Computed values

We ran r2SCAN+rVV10 on scheelite-type strontium molybdate in I41/a, No. 88 (+3% isotropic strain within the (100) plane) and found that its theoretical band gap E_g is 4.11 eV.
When ZnNiP in I4/mmm, No. 139 is calculated with HSE06 hybrid DFT, the theoretical band gap E_g is 0.00 eV.
When L10 PdCd is calculated with r2SCAN meta-GGA, the theoretical band gap E_g is 0.00 eV.
When InGa5Sb6 in P31m, No. 157 is calculated with HSE06 hybrid DFT, the theoretical band gap E_g is 0.52 eV.
When Li3Sb in Fm-3m is calculated with M08-SO, the theoretical band gap E_g is 3.45 eV. Measurements on it find a band gap of 1.25 eV (β).
When strontium scandate in Cmcm, No. 63 is calculated with BLYP, the theoretical band gap E_g is 2.85 eV.
We ran HSE06 hybrid DFT on Al2Ga2P3As in P3m1 and found that its theoretical band gap E_g is 2.20 eV.
We ran r2SCAN meta-GGA on Al3BSb4 in Pmm2 and found that its theoretical band gap E_g is 0.48 eV.
When wurtz-stannite Ag2ZnSiS4 is calculated with B1WC, the theoretical band gap E_g is 2.46 eV. As measured, Ag2ZnSiS4 (monoclinic, Pc) has a band gap of 3.28 eV (direct).
We ran HSE06 hybrid DFT on Mg3CdSSeTe2 in Cm, No. 8 (under 3 GPa pressure) and found that its theoretical band gap E_g is 2.49 eV.
When Ba4Zr3PbO12 in Im-3m, No. 229 (uniaxial strain ε = +1.6% along [111]) is calculated with HSE06 hybrid DFT, the theoretical band gap E_g is 3.88 eV.
We ran DD-RSH-CAM on Mg2CdZnTe4 in Cm, No. 8 (uniaxial strain ε = +1.5% along [010]) and found that its theoretical band gap E_g is 2.69 eV.
When titanium arsenide in P63/mmc, No. 194 (uniaxial strain ε = +1.5% along [11-20]) is calculated with HSE06 hybrid DFT, the theoretical band gap E_g is 0.00 eV.
We ran HSE06 hybrid DFT on BaSrSn2N4 in I-4, No. 82 ([110] axis strained by +1%, remaining dimensions unchanged) and found that its theoretical band gap E_g is 2.21 eV.
We ran HISS on PdSbAs in Pmn21, No. 31 and found that its theoretical band gap E_g is 0.00 eV.
When NbGeAs in P4/nmm, No. 129 is calculated with HSE06 hybrid DFT, the theoretical band gap E_g is 0.00 eV.
When AsOF in Pna21, No. 33 is calculated with HSE06+D3(BJ), the theoretical band gap E_g is 5.44 eV.
We ran optB88-vdW on ZrWS3Se in P3m1, No. 156 and found that its theoretical band gap E_g is 0.00 eV.
When Ba2Zn3CdO6 in C2, No. 5 is calculated with GW (G0W0@PBEsol), the theoretical band gap E_g is 2.34 eV.
When L10 PdCu in P4/mmm is calculated with rMS-RPBEl, the theoretical band gap E_g is 0.00 eV. Measurements on PdCu (Pm-3m) find a band gap of 0 eV (metallic, no gap).
We ran HSE06 hybrid DFT on NiAu2Zn in Pmmm, No. 47 and found that its theoretical band gap E_g is 0.00 eV.
When LaPdNiP2 in I-4m2, No. 119 is calculated with DFT-LDA, the theoretical band gap E_g is 0.00 eV.
We ran QSGW on SrCaRuH6 in F-43m, No. 216 and found that its theoretical band gap E_g is 4.71 eV.
We ran DFT (PBEsol) on CoPdNi4 in F-43m, No. 216 and found that its theoretical band gap E_g is 0.00 eV.